Simulation summary

| formula | space group | expt. | method | result |
|---|---|---|---|---|
| orthorhombic CsOH (cesium hydroxide) | Cmc2<sub>1</sub>, no. 36 | CsOH (Cmcm): formation enthalpy = -417.2 kJ/mol (298 K) | BLYP | E<sub>f</sub> -1.30 eV atom⁻¹ |
| rhombohedral Th<sub>3</sub>N<sub>4</sub> (thorium(IV) nitride) | R-3m, no. 166 | a = 3.871, c = 27.385 Å (hR7) | revTPSS | unit cell dimension a 3.880 Å; lattice constant c 27.085 Å |
| Tl3VS4 | I-43m | a = 7.504 Å (diffraction) | LDA | unit cell dimension a 7.317 Å |
| A15 niobium-germanium | - | - | PBE+D3 | E<sub>f</sub> -0.33 eV atom⁻¹ |